Computed values

TaPbSe2 (space group P-6m2), point defect As_Pb, 11.1% As-doped by GGA-PBE -> lattice constant a 3.470 Å, lattice constant c 9.452 Å, mean distance from the doped site to its 8 nearest neighbours 3.287 Å, change in volume per atom -1.026 %
PbFCl-type BaFCl, point defect S_Cl, 1 in every 8 substituted by GGA-PBE -> lattice constant a 4.442 Å, lattice constant c 7.396 Å, mean distance from the doped site to its 9 nearest neighbours 3.325 Å, change in volume per atom 0.612 %
NbWS2Se2 (space group P3m1), point defect Sb_Nb, 1 in every 4 substituted by PBE+D3(BJ) -> lattice constant a 3.322 Å, lattice constant c 12.42 Å, mean distance from the doped site to its 6 nearest neighbours 2.677 Å, change in volume per atom 2.797 %
rock-salt lutetium monosulfide by GGA-PBE -> lattice constant a 5.384 Å, density 8.812 g/cm³, mean distance to the nearest neighbour 2.692 Å, mean distance from S to its 6 nearest neighbours 2.692 Å; vs measured: a = 5.323 Å (diffraction)
In2GaAlN4 (space group Cm), point defect Si_Ga, 16.7% Si-doped by r²SCAN -> lattice constant a 10.98 Å, lattice constant b 3.302 Å, lattice constant c 5.815 Å, mean distance from the doped site to its 4 nearest neighbours 1.788 Å, change in volume per atom -0.463 %
Cu2Sb (space group P4/nmm) by GGA-PBEsol -> lattice constant a 3.959 Å, lattice constant c 6.056 Å; vs measured: a = 4, c = 6.103 Å (C38 type, tetragonal, X-ray diffraction)
β-gold monoselenide (space group C2/m), point defect Zn_Au (4-fold site), 1 in every 16 substituted by PBE+D3(BJ) -> lattice constant a 7.644 Å, lattice constant b 3.744 Å, lattice constant c 6.507 Å, mean distance from the doped site to its 4 nearest neighbours 2.528 Å, change in volume per atom -1.611 %
SnSi3 (space group R3), As substituting for Sn (site 3 of 3), 1 in 6 by GGA-PBE -> lattice constant a 7.006 Å, lattice constant c 19.83 Å, mean distance from the doped site to its 4 nearest neighbours 2.561 Å, change in volume per atom -1.425 %
ZnSiN2 (zinc silicon nitride) (space group P3m1), point defect Al_Zn, 1 in every 9 substituted by GGA-PBE -> lattice constant a 3.082 Å, lattice constant c 5.226 Å, mean distance from the doped site to its 4 nearest neighbours 1.889 Å, change in volume per atom -0.205 %
ordered Ga0.75Al0.25N (space group Pm), point defect Ge_Ga (site 1 of 3), 1 in every 12 substituted by GGA-PBEsol -> lattice constant a 5.173 Å, lattice constant b 3.173 Å, lattice constant c 5.491 Å, mean distance from the doped site to its 4 nearest neighbours 1.899 Å, change in volume per atom 1.176 %
ε-ditungsten carbide, point defect P_C (site 2 of 2), 1 in every 9 substituted by GGA-PBE -> lattice constant a 5.317 Å, lattice constant c 4.801 Å, mean distance from the doped site to its 6 nearest neighbours 2.319 Å, change in volume per atom 3.156 %
InAl2GaO6 (space group R3), point defect Si_Al (site 1 of 2), 25% Si-doped by GGA-PBE -> lattice constant a 5.097 Å, lattice constant c 13.31 Å, mean distance from the doped site to its 6 nearest neighbours 1.851 Å, change in volume per atom -0.174 %
TiSnPtSe6 (space group Cm) by PBE+D3(BJ) -> lattice constant a 18.60 Å, lattice constant b 3.716 Å, lattice constant c 5.765 Å, density 6.965 g/cm³, mean distance to the nearest neighbour 2.548 Å, β of the conventional cell 90.63 °
GaSbTe3, nanosheet by GGA-PBEsol -> lattice constant a 4.086 Å, mean distance to the nearest neighbour 2.868 Å, height between the outermost atoms 6.976 Å, mean distance from Ga to its 6 nearest neighbours 2.860 Å
LiZn, (111) film, about 14 Å thick by GGA-PBEsol -> lattice constant a 4.294 Å, mean distance to the nearest neighbour 2.570 Å, height between the outermost atoms 12.66 Å
HfTiN (space group Cmmm) by GGA-PBEsol -> lattice constant a 6.953 Å, lattice constant b 7.488 Å, lattice constant c 3.121 Å, density 9.825 g/cm³, mean distance to the nearest neighbour 2.120 Å, shortest distance between two atoms 2.085 Å
CaCu2Si2 (space group I4/mmm), point defect Ge_Si, 10% Ge-doped by GGA-PBE -> lattice constant a 4.076 Å, lattice constant c 9.967 Å, mean distance from the doped site to its 5 nearest neighbours 2.478 Å, change in volume per atom 0.758 %
TiCrH (space group Amm2) by GGA-PBE -> lattice constant a 4.051 Å, lattice constant b 3.212 Å, lattice constant c 4.661 Å, density 5.523 g/cm³, mean distance to the nearest neighbour 1.847 Å, shortest distance between two atoms 1.716 Å
zinc-blende tin carbide (space group F-43m) by r²SCAN -> lattice constant a 5.051 Å, density 6.738 g/cm³, mean distance to the nearest neighbour 2.187 Å, shortest distance between two atoms other than H 2.187 Å
Zn2SSe (space group R3m) by GGA-PBE -> lattice constant a 3.953 Å, lattice constant c 19.39 Å, density 4.592 g/cm³, mean distance to the nearest neighbour 2.390 Å, shortest distance between two atoms 2.356 Å
SnGeSiN4 (space group P21/m), Ga substituting for Sn, 1 in 4 by r²SCAN -> lattice constant a 8.051 Å, lattice constant b 3.086 Å, lattice constant c 8.145 Å, mean distance from the doped site to its 4 nearest neighbours 1.920 Å, change in volume per atom -1.909 %
ZnSe (zinc selenide) (space group I-4m2), point defect In_Zn, 6.25% In doping, -1% biaxial strain in the (001) plane by GGA-PBE -> lattice constant a 4.012 Å, lattice constant c 5.911 Å, mean distance from the doped site to its 4 nearest neighbours 2.722 Å, change in volume per atom 2.019 %
B20 RuGe (space group P213), point defect P_Ge, 1 in every 16 substituted by GGA-PBEsol -> lattice constant a 4.827 Å, mean distance from the doped site to its 13 nearest neighbours 2.764 Å, change in volume per atom -0.233 %
ordered Si0.5Sn0.5 (space group R-3m) by GGA-PBEsol -> lattice constant a 4.173 Å, lattice constant c 21.22 Å, density 4.571 g/cm³, mean distance to the nearest neighbour 2.538 Å, shortest distance between two atoms other than H 2.490 Å
CaCu5-type YNi5, point defect Ca_Y, 1 in every 6 substituted by GGA-PBE -> lattice constant a 4.893 Å, lattice constant c 3.958 Å, mean distance from the doped site to its 18 nearest neighbours 3.051 Å, change in volume per atom 0.194 %
IrRh4Al5 (space group P4/m), Ga substituting for Al (next to 8 Rh), 1 in 15 by GGA-PBEsol -> lattice constant a 6.661 Å, lattice constant c 2.974 Å, mean distance from the doped site to its 8 nearest neighbours 2.579 Å, change in volume per atom 0.143 %
GeSi4C4Sn (space group Cm) by r²SCAN -> lattice constant a 11.19 Å, lattice constant b 3.266 Å, lattice constant c 8.274 Å
WSn3S8 (space group R-3m) by GGA-PBE -> lattice constant a 7.510 Å, lattice constant c 17.87 Å
ordered In0.5Ga0.5O (space group P3m1) by PBE+D3(BJ) -> lattice constant a 3.201 Å, lattice constant c 7.255 Å, density 5.584 g/cm³, mean distance to the nearest neighbour 1.983 Å, mean spacing of the layers 7.255 Å
Ga5P4As (space group Imm2), Si substituting for Ga (next to 4 P), 20% Si by GGA-PBE -> lattice constant a 4.143 Å, lattice constant b 19.30 Å, lattice constant c 5.251 Å, mean distance from the doped site to its 4 nearest neighbours 2.293 Å, change in volume per atom -1.860 %
delafossite PdCoO2 (space group R-3m) by LDA -> lattice constant a 2.786 Å, lattice constant c 17.49 Å, density 8.361 g/cm³, mean distance to the nearest neighbour 1.892 Å, mean distance from Pd to its 2 nearest neighbours 1.966 Å; vs measured: a = 2.831, c = 17.746 Å (delafossite 3R, hexagonal setting, powder X-ray diffraction)
PdSe2 (space group Pa-3) by GGA-PBE -> lattice constant a 6.268 Å, density 7.129 g/cm³, mean distance to the nearest neighbour 2.500 Å, shortest distance between two atoms 2.436 Å; vs measured: PdSe2 (distorted pyrite-type orthorhombic, Pbca): density 6.77 g/cm³